Within DFT-LDA, Sr2HfZrO6 (P4/mcc) is found to have a calculated electronic band gap of 3.85 eV.
Within DFT (PBEsol), orthorhombic hafnium oxide HfO2 (No. 29) is found to have a theoretical density of 10.70 g/cm3, an average nearest-neighbor distance of 2.054 Å, a unit-cell edge length a of 5.205 Å, a cell parameter along the b axis of 4.998 Å, a unit-cell parameter c of 5.021 Å and a smallest separation between any hafnium atom and another atom of 2.026 Å. When HfO2 (tetragonal, P42/nmc) is measured, the density is 10.1 g/cm³.
orthorhombic Sr-Ni-Bi compound SrNiBi4 (No. 51) was studied in DFT (PBE), where its E_f equals -0.16 eV atom⁻¹.
Ti2SiPb (P-6m2) (-1.5% biaxial strain in the (0001) plane) was studied in r2SCAN+rVV10, where its average DOS within approximately ±0.2 eV of the Fermi level equals 0.665 states/eV per atom.
Within DFT (PBE), Ga5ScN6 (P3m1) is found to have a calculated direct band gap of 1.873 eV.
Within PBE+D3(BJ), triclinic O2Si (No. 1) is found to have a volume of 17.0 Å^3/atom. Experimentally, it has a volume of 14.74 Å³/atom (diffraction).
Within DFT (PBEsol), trigonal cesium vanadium molybdenum oxide CsVMo2O8 (No. 164) (shear strain of +3% between the [11-20] and [0001] directions) is found to have a maximum local spin moment of 1.517 Bohr magnetons, an energy relative to the unstrained structure of 0.916 meV per atom and a shearing stress (τ) of 0.541 GPa.
Within DFT-LDA, rhombohedral indium gallium nitride In2Ga3N5 (No. 160) is found to have an E_f of -0.49 eV atom⁻¹.